First-principles data

According to r2SCAN+D3, AlO(OH) in Pmn21 has a calculated E_gap of 6.99 eV.
According to evGW0, Pb3O4 in P42/mbc (on the r2SCAN structure) has a calculated E_gap of 2.64 eV. Measurements on Pb3O4 (P42/mbc) find a band gap of 2.14 eV (red lead).
At the r2SCAN+D3 level, beryllonite (NaBePO4) in P21/c shows an a of 8.074 Å, a lattice parameter b of 7.733 Å, a lattice constant c of 16.235 Å and an angle β between lattice vectors a and c of 119.78 degrees.
At the DFT-r2SCAN level, orthorhombic YGa intermetallic in No. 63 shows an enthalpy of formation of -0.76 eV/atom. In the lab, it shows a formation enthalpy of -140 kJ/mol (powder, high-temperature direct synthesis calorimetry).
At the HSEsol level, monoclinic CeTl₂P₂S₇ in No. 14 shows a calculated E_gap of 3.10 eV.
According to HSEsol, cubic ZrBaO₃ has a K0 of 175 GPa.
At the r2SCAN+rVV10 level, cubic Cr₂NiO₄ shows a K0 of 192 GPa. As measured, Cr2NiO4 (I41/amd) has a bulk modulus of 183 GPa (powder, 300 K, synchrotron XRD in helium-loaded diamond-anvil cell).
According to mTASK, trigonal TlAgSe₂ (thallium silver selenide) in No. 162 (structure relaxed with r2SCAN+rVV10) has a calculated E_gap of 0.00 eV. Experiment gives TlAgSe2 (phase not stated) a band gap of 0.72 eV.
According to LAK, A15 AuZr₃ has an a of 5.593 Å. Experiment gives it a = 5.486 Å (diffraction).
According to vdW-DF3-opt2, orthorhombic NaB₁₅ (sodium boride) in No. 74 has an a of 5.826 Å, a lattice parameter b of 10.260 Å and a lattice constant c of 8.406 Å. In experiments on it, a = 5.847, b = 10.298, c = 8.415 Å (diffraction, on the paper's own axes).
According to vdW-DF3-opt2, cubic ZnKF₃ has an enthalpy of formation of -2.70 eV/atom.
At the DFT-PBE level, monoclinic Mn₃Sm₂Sb₄S₁₂ in No. 12 (remark: in its own antiferromagnetic order; 4f moments left out) shows a magnetic moment per atom of 0.00 μ_B/atom.
At the optB88-vdW level, half-Heusler CoHfSb shows a K0 of 143 GPa.
According to RPBE, orthorhombic FeYO₃ (remark: in its own antiferromagnetic order) has a magnetic moment per atom of 0.00 μ_B/atom.
According to SCAN, rock salt ZrN has a G_iso of 157 GPa, an E (polycrystalline average) of 393 GPa, an isotropic Poisson's ratio of 0.252, an elastic tensor component C11 of 558 GPa, an elastic tensor component C12 of 117 GPa and an elastic tensor component C13 of 117 GPa. Experimentally, ZrN (Fm-3m) has a shear modulus of 157 GPa (cubic rocksalt), a Young's modulus of 510 GPa (fcc), a Poisson's ratio of 0.25, a C11 of 471 GPa (295 K, neutron scattering) and a C12 of 88 GPa (295 K, neutron scattering).
At the DFT-PBEsol level, B2 AlFe shows an a of 2.845 Å. Experiment gives it a = 2.917 Å (B2, powder, before milling, long-range order parameter 0.885, XRD full-pattern fitting).